Computed values

[LDA] TiTaCr2C2 (space group P4mm) (remark: doubtful: it includes the strain energy of another functional's geometry): ΔHf = -0.55 eV/atom
[rev-vdW-DF2] iridium ditelluride (space group P-3m1, trigonal), -1.5% biaxial strain in the (11-20) plane: electronic density of states near the Fermi level (within about 0.2 eV) = 0.635 states/eV per atom, mean magnitude of the group velocity on the Fermi surface = 5.226 10⁵ m/s, E(ε) − E(0) = 3.225 meV atom⁻¹, mean in-plane stress σ∥ (positive = tensile) = -1.470 GPa
[HSEsol] bismuth sulphide, 2D slab: E_vac − E_CBM = 4.29 eV
[r2SCAN] In2Ga3AlN6 (space group P3m1): incompressibility = 173 GPa
[LDA] GaAlAs2 (space group Cm, monoclinic): ΔHf = -0.39 eV/atom
[mBJ] ScAgTi2O6 (space group I-42m): average electron effective mass = 1.75 mₑ
[PBE] Nb2CN (space group P-3m1): lowest optical-branch frequency at the BZ center (negative for an imaginary mode) = 160.8 cm⁻¹
[PBEsol] quartz (silicon(IV) oxide) (space group P3221, trigonal), -1.5% biaxial strain in the (0001) plane: average volume per atom = 12.6 Å³ per atom [expt.: unstrained SiO2 (P3221): volume = 13.03 Å³/atom (diffraction)]